DFT results

hcp Ni [P63/mmc], -3% biaxial strain in the (10-10) plane by DFT-PBEsol => DOS within ~0.2 eV of E_F 1.979 states/eV per atom, average electron speed at the Fermi level 1.903 10⁵ m/s, electron spin polarization in an energy window around E_F -82.79 %, highest spin moment of any atom 0.592 μ_B, strain energy 24.10 meV atom⁻¹, mean in-plane stress σ_∥ (positive = tensile) -12.36 GPa [measured: unstrained Ni (Fm-3m): ordered moment 0.6 μB (for Ni, reduced to saturation at 0 K)]
Cr₂Mo₅ [C2/m] by DFT-r2SCAN => mean bond length between the Cr site and its 8 nearest neighbours 2.643 Å
Rb₂TiWN₄ [I4̄], (001) in-plane biaxial strain of -1% by SCAN+rVV10 => reciprocal of the direction-averaged inverse hole effective mass 0.688 m_e
V₄ZnC₂As [P6̄m2] by DFT-PBEsol => volume 12 Å³ per atom